Simulation summary

formula; space group; method; remark; E_form [eV/atom]; observed
In2Ga2Sb3As; P3m1; OFR2; -; -0.15; -
HfZrTi2Nb2N6; Amm2; mBEEF; doubtful: it includes the strain energy of another functional's geometry; -1.54; -
Sc4Te3SeS3; C2; HSE06; doubtful: it includes the strain energy of another functional's geometry; -1.65; -
hexagonal La2PdNiSb2; P-6m2, #187; r²SCAN; -; -1.10; -
orthorhombic TeO2; Pmc2_1, #26; SCAN+rVV10; -; -1.15; TeO2 (P41212): formation enthalpy -322.7 kJ/mol
rhombohedral SrIn2P2; R-3m, #166; RPA@r2SCAN; -; -0.73; -
tetragonal Ba4Hf3SnO12; P4/mmm, #123; r²SCAN; -; -3.36; -
hexagonal Ta4Pt3; P6/mmm, #191; optB86b-vdW; -; -0.46; -
orthorhombic Y2Mn2CoRuGe4; C222, #21; r2SCAN+rVV10; -; -0.66; -
monoclinic Pb4S2SeTe; Cm, #8; MACE-MPA-0 (machine-learned potential); doubtful: it relaxed to a cell whose proportions differ from the given one's by over 8%; -0.43; -
rhombohedral BaPdZn2; R-3m, #166; vdW-DF-cx; -; -0.41; -
monoclinic Pd4InGaAl4; C2/m, #12; optPBE-vdW; -; -0.61; -
TiZrSb; I4mm; MACE-MPA-0 (machine-learned potential); -; -0.49; -
Sn2HfSiO8; Cmm2; r²SCAN; -; -2.50; -
trigonal In2Ga2SbAs3; P3m1, #156; PET-OMat-S (machine-learned potential); -; -0.21; -
tetragonal TaGe2; P4/nmm, #129; r2SCAN+SOC; -; -0.13; -
rhombohedral CuSnTe2; R-3m, #166; MACE-MPA-0 (machine-learned potential); -; -0.12; -
tetragonal Cs2GeF2Cl4; I4/mmm, #139; SevenNet-l3i5 (machine-learned potential); -; -1.89; -
monoclinic CaNi3ZnAl; P2/m, #10; AM05; -; -0.33; -
KSbTe2; C2/c; r2SCAN+rVV10; doubtful: it includes the strain energy of another functional's geometry; -0.58; -
rhombohedral Mo2WB6; R-3m, #166; optB86b-vdW; -; -0.24; -
TaNbPd2; P4/mmm; HSE06; doubtful: it includes the strain energy of another functional's geometry; -0.37; -
BaCdAu2Zn; F222; LDA; doubtful: it includes the strain energy of another functional's geometry; -0.44; -
orthorhombic Ti4RhCu; Cmmm, #65; PBEsol; -; -0.37; -